## cubic VMn2Hf (#225)
r2SCAN results
remark: doubtful
net magnetic moment: 0.67 μB per atom

## trigonal EuGeN2 (#156), uniaxial strain ∥ [1-100]: +1.2%
PBEsol results
net magnetic moment: 1.67 μB per atom

## tetragonal ZrCrN2 (#123)
PBE results
net magnetic moment: 0.72 μB per atom

## rhombohedral Sc2TiBiO6 (#146)
optB88-vdW results
net magnetic moment: 0.10 μB per atom

## EuBaHfTiO6 (F-43m), -1% biaxial strain in the (001) plane
r2SCAN results
net magnetic moment: 0.70 μB per atom

## orthorhombic Cr4OS3Cl4 (#25), keeping the Cr4OS3Br4 lattice
LDA results
net magnetic moment: 1.00 μB per atom

## VFeC (P3m1), -0.8% uniaxial strain along [0001]
r2SCAN results
net magnetic moment: 0.59 μB per atom

## rhombohedral CoZnO2 (#166)
PBEsol results
net magnetic moment: 0.75 μB per atom

## MnCoPt6 (P4/mmm), +6.75% shear strain between [001] and [100]
PBEsol results
net magnetic moment: 0.90 μB per atom

## orthorhombic HfV3O8 (#71)
BLYP results
net magnetic moment: 0.25 μB per atom

## MoCoNi2 (Pmmm), on the lattice of MnCoNi2
rev-vdW-DF2 results
net magnetic moment: 0.00 μB per atom

## SrAgMnAs2 (I-4m2), on the lattice of SrCuMnAs2
optB88-vdW results
net magnetic moment: 0.79 μB per atom

## cubic Pd3Fe (#221), keeping the Ni3Fe lattice
r2SCAN+rVV10 results
net magnetic moment: 1.08 μB per atom
lab value: unstrained Pd3Fe (Cu3Au type, Pm-3m): saturation moment per atom 1 μB (approximate value)

## MnCo3 (P-6m2)
PBE results
net magnetic moment: 0.92 μB per atom
lab value: Co0.75Mn0.25 (alloy, Fm-3m): saturation moment per atom 0.5 μB (magnetisation)

## rhombohedral ZnBi2MnO6 (#146)
PBE+U results
net magnetic moment: 0.30 μB per atom

## orthorhombic Li3Ba4Co2P6 (#63)
PBE results
net magnetic moment: 0.05 μB per atom

## trigonal praseodymium(III) oxide (#164)
r2SCAN results
net magnetic moment: 0.80 μB per atom

## cubic FeCo2Pt (#225), keeping the FeCo2Ge lattice
r2SCAN results
net magnetic moment: 1.77 μB per atom

## WVS4 (P-6m2), +1% biaxial strain in the (0001) plane, other dimensions held
PBE+D3(BJ) results
net magnetic moment: 0.13 μB per atom

## Mn2Cu3 (C2/m), +1% biaxial strain in the (001) plane
PBEsol results
net magnetic moment: 1.30 μB per atom

## monoclinic H2MnO2 (#12), uniaxial strain ∥ [100]: +2%, transverse dimensions constant
rev-vdW-DF2 results
net magnetic moment: 0.00 μB per atom

## cubic La2CoSnO6 (#225), P = 5 GPa
HSE06 results
net magnetic moment: 0.10 μB per atom

## trigonal MnPdTe2 (#164), uniaxial strain ∥ [0001]: -1.5%, transverse dimensions constant
PBE results
net magnetic moment: 0.86 μB per atom

## orthorhombic Cd3MnSe4 (#25)
PBEsol results
net magnetic moment: 0.00 μB per atom

## hexagonal ScMn6Sn6 (#191)
r2SCAN results
net magnetic moment: 1.32 μB per atom

## tetragonal KCuVN2 (#115), biaxial ε∥ = -1.5%, (001) plane
LDA results
remark: doubtful
net magnetic moment: 0.02 μB per atom

## orthorhombic Sc3Ni4Si4 (#71)
PBE results
net magnetic moment: 0.00 μB per atom

## trigonal CoNi2Fe3 (#156)
PBE results
net magnetic moment: 1.81 μB per atom

## rhombohedral La2TiBiO6 (#146)
PBE results
net magnetic moment: 0.10 μB per atom

## RhCu (P63/mmc), on the lattice of CoCu
PBEsol results
net magnetic moment: 0.00 μB per atom

## orthorhombic manganese arsenide (#62)
optB88-vdW results
net magnetic moment: 0.88 μB per atom
lab value: MnAs (phase not stated): saturation moment per atom 1.7 μB (low-temperature saturation value)

## cubic Ti3Ag (#221), biaxial ε∥ = -2%, (001) plane
PBE results
remark: doubtful
net magnetic moment: 0.22 μB per atom